Computed values

crystal & symmetry & observed & functional & remark & result \\
\hline
CdInTiF$_6$ & No. 1 & - & r²SCAN+U & the magnetic order is undecided & maximum local moment m$_{max}$ 0.70 Bohr magnetons; magnetization 0.07 T \\
MnRu$_2$Se$_5$ & No. 4 & - & r²SCAN+rVV10 & - & maximum local moment m$_{max}$ 4.26 Bohr magnetons; magnetization 0.00 T; ferromagnetic stabilization energy relative to the lowest competing magnetic order -176 meV per magnetic atom \\
orthorhombic BFeO4Sn & Pnma, orthorhombic & - & r²SCAN+U+rVV10 & - & maximum local moment m$_{max}$ 3.97 Bohr magnetons; magnetization 0.00 T; ferromagnetic stabilization energy relative to the lowest competing magnetic order -26 meV per magnetic atom \\
CuNiCoSnS$_4$ & No. 113 & - & r²SCAN+rVV10 & - & maximum local moment m$_{max}$ 2.07 Bohr magnetons; magnetization 0.00 T; magnitude of the spin polarisation P at the Fermi energy 0.00 %; ferromagnetic stabilization energy relative to the lowest competing magnetic order -38 meV per magnetic atom \\
FeP$_3$O$_9$ & No. 9 & - & r²SCAN+U & - & maximum local moment m$_{max}$ 4.11 Bohr magnetons; magnetization 0.00 T; ferromagnetic stabilization energy relative to the lowest competing magnetic order -4 meV per magnetic atom \\
ScCr$_2$As$_2$ & No. 129 & - & r²SCAN+rVV10 & - & maximum local moment m$_{max}$ 3.38 Bohr magnetons; magnetization 0.00 T; magnitude of the spin polarisation P at the Fermi energy 0.00 %; ferromagnetic stabilization energy relative to the lowest competing magnetic order -330 meV per magnetic atom \\
TaFe$_2$As$_3$ & No. 194 & - & r²SCAN+rVV10 & - & maximum local moment m$_{max}$ 2.45 Bohr magnetons; magnetization 0.00 T; magnitude of the spin polarisation P at the Fermi energy 0.00 %; ferromagnetic stabilization energy relative to the lowest competing magnetic order -113 meV per magnetic atom \\
TiSn$_3$Sb$_5$ & No. 218 & - & r²SCAN+rVV10 & - & maximum local moment m$_{max}$ 0.99 Bohr magnetons; magnetization 0.00 T; magnitude of the spin polarisation P at the Fermi energy 0.00 %; ferromagnetic stabilization energy relative to the lowest competing magnetic order -27 meV per magnetic atom \\
Sc5C3As & Pnnm & - & r2SCAN meta-GGA & the magnetic order is undecided & maximum local moment m$_{max}$ 0.17 Bohr magnetons; magnetization 0.03 T; magnitude of the spin polarisation P at the Fermi energy 31 % \\
Mg$_3$Co$_3$In$_4$ & No. 229 & - & r2SCAN meta-GGA & the magnetic order is undecided & maximum local moment m$_{max}$ 1.55 Bohr magnetons; magnetization 0.00 T; magnitude of the spin polarisation P at the Fermi energy 0.00 %; ferromagnetic stabilization energy relative to the lowest competing magnetic order -2 meV per magnetic atom \\
VAs & No. 194 & - & r2SCAN meta-GGA & - & maximum local moment m$_{max}$ 1.71 Bohr magnetons; magnetization 0.00 T; magnitude of the spin polarisation P at the Fermi energy 0.00 %; ferromagnetic stabilization energy relative to the lowest competing magnetic order -89.5 meV per magnetic atom \\
FeScO3 & P63cm & FeScO3 (R3c): ordered moment = 3.71 μB (for Fe, roughly, at 5 K) & r²SCAN+U & - & maximum local moment m$_{max}$ 3.85 Bohr magnetons; magnetization 0.00 T; ferromagnetic stabilization energy relative to the lowest competing magnetic order -179 meV per magnetic atom \\